First-principles data

We ran optB86b-vdW on Sr2IrPtCN (F222) and found that its density of states within about 0.4 eV of the Fermi level is 0.326 states/eV per atom.
When ScTe2 (C2/m) is calculated with r2SCAN, the density of states within about 0.4 eV of the Fermi level is 0.335 states/eV per atom.
We ran AM05 on monoclinic Sc$_6$Bi$_2$SbS$_3$ (C2/m) and found that its density of states within about 0.4 eV of the Fermi level is 0.548 states/eV per atom and its energy of mixing from Sc2BiS and Sc2SbS in the R-3m structure is 3.058 meV/atom.
We ran EV93 on θ-MnN (I4/mmm) (-1.5% uniaxial strain along [110]) and found that its density of states within about 0.4 eV of the Fermi level is 0.361 states/eV per atom and its largest spin moment on one atom is 3.355 μB. When unstrained MnN (theta-MnN, tetragonally distorted NaCl type, I4/mmm) is measured, the ordered moment is 3.3 μB (for Mn, 300 K, neutron powder diffraction).
We ran HSE06 on Ge (Ia-3) and found that its density of states within about 0.4 eV of the Fermi level is 0.133 states/eV per atom.
When orthorhombic Ca$_2$Co$_4$Si$_2$GeSb (Amm2) is calculated with SCAN+rVV10, the density of states within about 0.4 eV of the Fermi level is 0.491 states/eV per atom.
When monoclinic CrAu$_5$ (C2/m) is calculated with HSE06 (remark: not the ground state), the density of states within about 0.4 eV of the Fermi level is 0.263 states/eV per atom, the spin polarisation near the Fermi level is 17.00 % and the largest spin moment on one atom is 4.186 μB.
We ran rev-vdW-DF2 on tetragonal Zr$_3$ScAu$_4$ (I4mm) and found that its density of states within about 0.4 eV of the Fermi level is 0.681 states/eV per atom.
When tetragonal MnPt$_4$ (I4/m) is calculated with PBEsol+SOC, the density of states within about 0.4 eV of the Fermi level is 1.122 states/eV per atom, the largest spin moment on one atom is 3.690 μB and the largest orbital moment on one atom, in size is 0.041 μB.
When monoclinic ScZrN$_2$ (C2/m) is calculated with PBEsol, the density of states within about 0.4 eV of the Fermi level is 0.224 states/eV per atom.
We ran HSE06 on tetragonal Ta$_8$AlGaGe$_2$ (P422) ((001)-plane biaxial strain: +2.4%) and found that its density of states within about 0.4 eV of the Fermi level is 0.445 states/eV per atom, its energy relative to the unstrained cell is 24.04 meV/atom and its mean in-plane stress, positive in tension is 9.208 GPa.
When ZrTaMn2 (Cmmm) is calculated with r2SCAN-L, the density of states within about 0.4 eV of the Fermi level is 0.835 states/eV per atom, the spin polarisation near the Fermi level is -35.60 % and the largest spin moment on one atom is 0.429 μB.
When monoclinic La$_3$Y$_3$In$_2$GaGe$_3$ (C2) is calculated with PBEsol, the density of states within about 0.4 eV of the Fermi level is 0.757 states/eV per atom, the shear modulus (Hill average) is 38.01 GPa, the Young's modulus (Hill average) is 95.78 GPa, the highest zone-centre vibration of the computed cell is 189.8 cm⁻¹, the energy of mixing from LaYGaGe and LaYInGe in the Amm2 structure is 4.221 meV/atom and the Poisson's ratio (Hill average) is 0.260.
When monoclinic FeIrRh$_3$ (Cm) is calculated with r2SCAN (remark: not the ground state), the density of states within about 0.4 eV of the Fermi level is 0.975 states/eV per atom, the spin polarisation near the Fermi level is 6.07 %, the highest zone-centre vibration of the computed cell is 226.0 cm⁻¹, the largest spin moment on one atom is 3.349 μB and the energy of mixing from FeIr4 and FeRh4 in the I4/m structure is -8.512 meV/atom.
We ran HSE06 on monoclinic Co$_5$Ge (P2/m) and found that its density of states within about 0.4 eV of the Fermi level is 0.328 states/eV per atom, its spin polarisation near the Fermi level is -21.29 % and its largest spin moment on one atom is 1.882 μB.
We ran r2SCAN on Pb3Si11 (I-4m2) and found that its density of states within about 0.4 eV of the Fermi level is 0.095 states/eV per atom.